Simulation summary

[r²SCAN+rVV10] C₄H₁₅N₉O₁₂ in P1̄: V/N = 8.5 A^3/atom; vs observed: volume = 8.87 Å³/atom (173 K, diffraction)
[DFT (r2SCAN)] TaV2Sn in P4/mmm: 5d orbital population per Ta atom (occupied states) = 4.2, barycentre of the filled part of the Ta 5d band referenced to the Fermi energy = -2.14 eV, 3d orbital population per V atom (occupied states) = 4.0, barycentre of the filled part of the V 3d band referenced to the Fermi energy = -1.75 eV, 5s orbital population per Sn atom (occupied states) = 1.3, barycentre of the filled part of the Sn 5s band referenced to the Fermi energy = -8.81 eV
[r²SCAN+rVV10] Cu2MnAlTe4 in I-42m (remark: metallic, and in good metals electrons carry most of the heat): Pugh's ratio B/G = 3.84, longitudinal sound velocity = 3.66 km s⁻¹, v_t = 1.61 km s⁻¹, mean sound speed = 1.81 km s⁻¹, Debye temperature = 180 K, minimum lattice thermal conductivity = 0.42 W/m·K
[r²SCAN+rVV10] C₅H₁₃N₃O₄S in P1̄: conduction-band effective mass = 4.70 m_e